Simulation summary

Calculations on NbCo2Sn in Fm-3m with r2SCAN yield a N(E) within ~0.2 eV of E_F of 0.410 states/eV per atom, a ⟨v_F⟩ of 3.241 10⁵ m/s, a spin polarisation of the electronic states near the Fermi level of 91.94 % and a largest single-site spin moment (m_max) of 1.440 μ_B.

Calculations on gamma-magnesium dihydride in Pbcn (Pbcn starting configuration) with PET-OMAD-S (machine-learned potential) yield a B_0 of 50 GPa. As measured, it has a bulk modulus of 44 GPa (295 K).

With SG4, we obtain for bismuth antimonate (BiSbO4) in I41/a a lowest optical phonon frequency at Γ (imaginary shown as negative) of 51.32 cm⁻¹.

With HISS, we obtain for Pt8La2CaSr in C2/m a N(E) within ~0.4 eV of E_F of 0.503 states/eV per atom and a mixing energy relative to CaLaPt4 and SrLaPt4 in the Immm structure of 2.793 meV per atom.

With r2SCAN+D3(BJ)-ATM, we obtain for BiLa3O3 in C2/m a cell volume per atom of 22.3 Å^3/atom.

Calculations on WTiN2 in I41/amd with HSEsol yield a N(E) within ~0.2 eV of E_F of 0.430 states/eV per atom.

Calculations on Ce4Mn4SiGe3 in I4mm (at 10 GPa) with r2SCAN (remark: without LO-TO splitting) yield a maximum zone-center phonon frequency (no LO-TO splitting) of 386 cm⁻¹.

Calculations on InGa3SbAs3 in Pm with SG4 yield a theoretical E_g of 0.00 eV.

With PBEsol, we obtain for Ba3CaFeRuO9 in P3m1 (remark: doubtful) a heat of formation of -2.21 eV atom⁻¹.

With r2SCAN, we obtain for Ba2SeH2 in P-3m1 (under 2 GPa) (remark: without LO-TO splitting) a maximum zone-center phonon frequency (no LO-TO splitting) of 796 cm⁻¹.

With HSE06, we obtain for AuMgSb in F-43m (keeping the MgPtSb lattice) a theoretical E_g of 0.00 eV.

With r2SCAN, we obtain for CaBaB2O5 in C2 an average Ca-site bond length (4 nearest neighbors) of 2.258 angstrom.

With r2SCAN, we obtain for TaCaO3 in P4/mbm a cell volume per atom of 12.3 Å^3/atom.

Calculations on dicobalt carbide (Co2C) in Pnnm (biaxially strained by -2.25% in the (001) plane, cell otherwise fixed) with r2SCAN yield a N(E) within ~0.2 eV of E_F of 0.813 states/eV per atom, a ΔE vs. the undeformed cell of 18.89 meV per atom and an average in-plane normal stress (+ tensile, − compressive) of -16.24 GPa.

Calculations on InTlRb2O4 in P2/m (+1% biaxial strain parallel to (010)) with r2SCAN yield a ΔE vs. the undeformed cell of 1.569 meV per atom and an average in-plane normal stress (+ tensile, − compressive) of 1.533 GPa.

With r2SCAN+rVV10, we obtain for MoNbS3Se in P3m1 (uniaxial strain ε = +1.5% along [11-20]) a cell volume per atom of 19.6 Å^3/atom.

Calculations on GaMg5 in R32 with LDA (VWN) yield a N(E) within ~0.2 eV of E_F of 0.416 states/eV per atom.

With r2SCAN, we obtain for Zn2Mg2S3Te in P3m1 an electron effective mass m* of 0.21 m0.

With PBEsol, we obtain for RuZrSe in F-43m (keeping the ZrRuTe lattice) (remark: without LO-TO splitting) a maximum zone-center phonon frequency (no LO-TO splitting) of 174 cm⁻¹.

With r2SCAN, we obtain for GePb5C2 in P3m1 a heat of formation of 0.75 eV atom⁻¹.

Calculations on HgPb3Te4 in P4/mmm with r2SCAN yield a density of 8.290 g/cc, a mean NN distance of 3.187 angstrom, a unit cell dimension a of 4.548 angstrom, a lattice parameter c of 12.90 angstrom and an average Hg-site bond length (6 nearest neighbors) of 3.201 angstrom.

Calculations on Na3SeO4H in P-43m with LDA yield an electron effective mass m* of 0.89 m0.

With LDA, we obtain for PdCsO6Br in P312 a static relative permittivity of 8.6.

Calculations on Al3GaAs3Sb in Cm with r2SCAN yield a heat of formation of -0.49 eV atom⁻¹.

With HISS, we obtain for In3BP4 in R3m (keeping the Ga3BP4 lattice) (remark: doubtful) a theoretical E_g of 0.79 eV.

With vdW-DF, we obtain for Mn2NbHf in P4/mmm a cell volume per atom of 15.6 Å^3/atom.

With r2SCAN, we obtain for bcc wolfram (uniaxial strain ε = +0.75% along [110]) an electron-phonon resistivity at 300 K of 5.1 uOhm cm. In experiments on unstrained W (Im-3m), the resistivity is 5.6 μΩ cm (bulk).

With HSE06, we obtain for GaInCu2Se3S in P1 a heat of formation of -0.63 eV atom⁻¹.

With PBEsol, we obtain for Sr3Na3AsSb2 in P-62m (under 3 GPa) (remark: doubtful) a static relative permittivity of 15.4.

Calculations on Ta2La5O12 in C2/m with SevenNet-l3i5 (machine-learned potential) yield a cell volume per atom of 15.8 Å^3/atom.

Calculations on TiNb2WN4 in Pmm2 with r2SCAN yield a cell volume per atom of 10.2 Å^3/atom.

Calculations on ZnMgSe2 in Pmc21 with PET-MAD-S 1.6 (machine-learned potential) (remark: without LO-TO splitting) yield a maximum zone-center phonon frequency (no LO-TO splitting) of 297 cm⁻¹.